Sb2S2Te (I4/mmm), at 4 GPa by GGA-PBEsol -> V/N 23.2 Å³ per atom
rhombohedral AlAuCdS4 (R3m) by GGA-PBE -> V/N 22.1 Å³ per atom
zinc-blende indium monoantimonide (F-43m) by PBEsol+D3(BJ) -> V/N 33.5 Å³ per atom; vs lab value: volume = 33.85 Å³/atom (diffraction)
monoclinic TaHfC2 (Pm) by r²SCAN -> V/N 11.7 Å³ per atom
monoclinic Ca2TeSeO6 (Pm) by SevenNet-l3i5 (machine-learned potential) -> V/N 15.0 Å³ per atom
Mg2ZnO3 (C2/m), -3% biaxial strain in the (001) plane by rigid-ion Morse (force field) -> V/N 9.0 Å³ per atom
RbLaCuO3 (Imm2), at 6 GPa by GGA-PBEsol -> V/N 14.4 Å³ per atom
Li5InN2Te (P4/mmm) by LDA -> V/N 15.6 Å³ per atom